Calculated properties

| crystal | symmetry | measured | method | volume [Å³ per atom] |
|---|---|---|---|---|
| cubic Sm2O3 | - | volume 16.25 Å³/atom (diffraction) | PBEsol | 16.1 |
| CaRu2Ge2 | I4/mmm | - | r2SCAN | 18.1 |
| WNi5Cu3 | Pmmn | - | r2SCAN | 11.3 |
| Ti10Ga3PbSnC6 | P3m1 | - | PBEsol | 13.6 |